Na12Nb4O15(O2) in P1, (100) surface by r²SCAN => surface energy σ 0.71 J m⁻²
NbK2Se2 in R3m by r2SCAN+rVV10 => density ρ 3.90 g/cm3, cohesion energy 3.68 eV atom⁻¹, DOS(EF) 0.119 per eV per atom
NiNbP in Pnma, neutral vacant Ni site (Va_Ni) by r²SCAN => change in total cell magnetization due to one vacancy 0.00 Bohr magnetons
TiB2O5 in P21/c by HSE06 => calculated direct band gap 3.82 eV
In7Te10 in R32 by HSE06 => hole Fermi surface complexity factor (HSE06) 0.9, minimum effective mass of holes over all directions at the HSE06 level 1.12 m₀, largest eigenvalue of the HSE06 hole effective mass tensor 2.76 m₀, minimum vertical separation between the two highest valence bands near the VBM (HSE06) 0.03 eV, assured valence-band Fermi surface complexity factor Nv*K* from HSE06 0.9, assured HSE06 hole DOS effective mass 1.72 m₀
InCd8Ag15Si8Se24S8 in P1 by HSEsol => calculated band gap in the presence of spin-orbit coupling 1.20 eV, density ρ 5.38 g/cm3, energy relative to competing phases 51 meV atom⁻¹
YAsO4 in P4/nbm by r²SCAN => volume 11.6 Å³ per atom [experimental value: YAsO4 (I41/amd): volume = 12.40 Å³/atom (diffraction)]
κ-Mo4Hf9Ge (21-30) by r²SCAN => surface energy σ 2.25 J m⁻²
Ta4Mg9Li10O24 in P1 by r²SCAN => shear modulus of elasticity 91 GPa, Young's modulus 220 GPa
Sc3BO6 in Pnma by HSE06 => calculated direct band gap 6.31 eV
CuHgBe5AlTe8 in P-42m by r²SCAN => formation energy -0.38 eV atom⁻¹
NH4Cu3W2S8 in R3m by HSE06+D3 => volume 21.7 Å³ per atom
Ga6Rh6Sr5 in Im-3m by r²SCAN => calculated E_gap 0.00 eV
SiPCl in R3m by r2SCAN+rVV10 => density ρ 2.32 g/cm3, energy relative to competing phases 17 meV atom⁻¹, cohesion energy 3.93 eV atom⁻¹
InHg2AgSe4 in Cm by r2SCAN+rVV10 => volume 28.1 Å³ per atom
Al2BeO4 in Imma by HSE06 => calculated direct band gap 7.00 eV [experimental value: Al2BeO4 (Pnma): band gap = 9.0 eV (approximate value)]